HSE06 hybrid DFT gives Ba3Sr3As2P4 (space group No. 189) a theoretical minimum vertical gap between the valence and conduction bands of 1.61 eV and a theoretical electronic band gap E_g with SOC included of 1.01 eV.

HSE06 hybrid DFT gives CrSO4·3H2O (space group No. 9) a theoretical minimum vertical gap between the valence and conduction bands of 4.49 eV.

HSE06 hybrid DFT gives C6H14N4O6 (space group P21/c) a theoretical minimum vertical gap between the valence and conduction bands of 4.71 eV and a theoretical electronic band gap E_g with SOC included of 4.71 eV.

HSE06 hybrid DFT predicts that BiB2O4F (space group No. 145) has a theoretical minimum vertical gap between the valence and conduction bands of 5.95 eV, a theoretical electronic band gap E_g with SOC included of 5.02 eV and a theoretical minimum direct band gap with spin-orbit coupling of 5.04 eV. In experiments on it, the band gap is 4.43 eV (powder, 295 K, UV-Vis diffuse reflectance).

HSE06 hybrid DFT predicts that InPS4 (space group No. 20) has a theoretical minimum vertical gap between the valence and conduction bands of 2.99 eV and a theoretical electronic band gap E_g with SOC included of 2.99 eV. In experiments on InPS4 (I-4), the band gap is 3.44 eV.

HSE06 hybrid DFT predicts that C7H2F4N2O (space group No. 14) has a theoretical minimum vertical gap between the valence and conduction bands of 4.83 eV and a theoretical electronic band gap E_g with SOC included of 4.74 eV.

HSE06 hybrid DFT gives Cs2Ag2TiTe4 (space group No. 21) a theoretical minimum vertical gap between the valence and conduction bands of 1.97 eV, a theoretical electronic band gap E_g with SOC included of 1.56 eV and a theoretical minimum direct band gap with spin-orbit coupling of 1.96 eV.

HSE06 hybrid DFT predicts that Tl5SbSe4 (space group No. 12) has a theoretical minimum vertical gap between the valence and conduction bands of 0.50 eV, a theoretical electronic band gap E_g with SOC included of 0.34 eV and a theoretical minimum direct band gap with spin-orbit coupling of 0.38 eV.